Simulation summary

[AM05] ordered In0.5Al0.5Sb (space group No. 8), same cell size and shape as InGaSb2: density of states within about 0.2 eV of the Fermi level = 0.414 states/eV per atom
[WC] NaBr2F (space group No. 123): hole mass (harmonic mean over directions) = 1.158 m_e
[DFT-PBE] ordered W0.5Mo0.5O3 (space group No. 38), +1.5% [010] uniaxial strain: calculated smallest direct gap = 1.581 eV
[PBE+U] Gd3Ni8Al (space group P63/mmc): net moment = 1.76 μB/atom
[DFT-PBE] LiPbTiH6 (space group F-43m): density = 4.260 g/cm³, mean distance to the nearest neighbour = 1.933 Å, lattice constant a = 7.477 Å, mean distance from the Pb site to its 12 nearest neighbours = 2.644 Å
[DFT (LDA)] Mg6O5S (space group No. 10): mean electron mass = 0.31 m_e
[DFT-PBE] paraelectric LiNbO3: energy of formation = -2.59 eV/atom; vs experimental value: LiNbO3 (rhombohedral, R3c): formation enthalpy -1342 kJ/mol (powder, 298 K, oxide melt solution calorimetry with thermochemical cycle)
[DFT-PBE] ScCu2 (space group No. 139): lowest optical phonon at the zone centre (negative if imaginary) = 150.7 cm⁻¹
[DFT-PBE] gray tin (Sn): volume = 36.5 Å³/atom; vs experimental value: volume 34.19 Å³/atom (diffraction)
[PBE+D3(BJ)] ZrPtS2Se2 (space group P2/m): density = 6.609 g/cm³, mean distance to the nearest neighbour = 2.496 Å, lattice constant a = 5.888 Å, lattice constant b = 3.684 Å, lattice constant c = 5.924 Å, β of the conventional cell = 96.36 °
[DFT-PBE] Ta2MoHg (space group No. 225): volume = 18.1 Å³/atom
[DFT (LDA)] ordered In0.25Sc0.5Al0.25N (space group No. 115): hole mass (harmonic mean over directions) = 5.334 m_e